Calculated properties

formula  space group  case  method  calculated smallest valence-to-conduction band gap at the same k-point [eV]  measured
BeTe<sub>2</sub>Zn  R3m, #160  -  DD-PBE0  2.776  -
BGa<sub>5</sub>N<sub>6</sub>  P3m1, #156  -  GGA-PBEsol  2.001  -
BN (boron nitride)  Fmm2, #42  sheared by +3.6% between the [001] and [010] axes  HSE  5.940  BN (hexagonal (h-BN), P63/mmc): smallest direct gap 6.45 eV (film, doped, 300 K, photocurrent excitation spectroscopy)
InKSe  Cmcm, #63  -  HSE  0.448  -
AuClCs<sub>2</sub>  Cmcm, #63  biaxially strained by +1.2% in the (001) plane  DD-r²SCANH  1.777  -
chalcopyrite ZnSnN2  I-42d  -  M06-2X  4.354  -
HgP<sub>2</sub>  Pna2<sub>1</sub>, #33  -  MN15-L  1.860  -
AcRbSeTe  R3m, #160  lattice parameters set to KAcSeTe values  GGA-PBEsol  2.158  -
CaO  P42/mnm  -  GW (G0W0 from HSE06)  5.216  CaO (NaCl type, Fm-3m): smallest direct gap 6.88 eV (single crystal, 2 K, direct gap at X point)
AlPSSe<sub>3</sub>  P1, #1  -  LDA  1.630  -
SrB2SiS6  P1  -  evGW0@r²SCAN  4.433  -
GeSSb<sub>4</sub>Te<sub>6</sub>  P-3m1, #164  -  LDA  0.249  -
CsHNaP  P3m1, #156  at p = 3 GPa  r²SCAN+D4  2.110  -
Pb<sub>3</sub>Se<sub>3</sub>SnTe  R3m, #160  -  HSE  0.678  -
O<sub>6</sub>Ra<sub>2</sub>SbY  Fm-3m, #225  -  DSH  6.863  -
Al<sub>5</sub>InN<sub>6</sub>  P31m, #157  -  LDA  3.091  -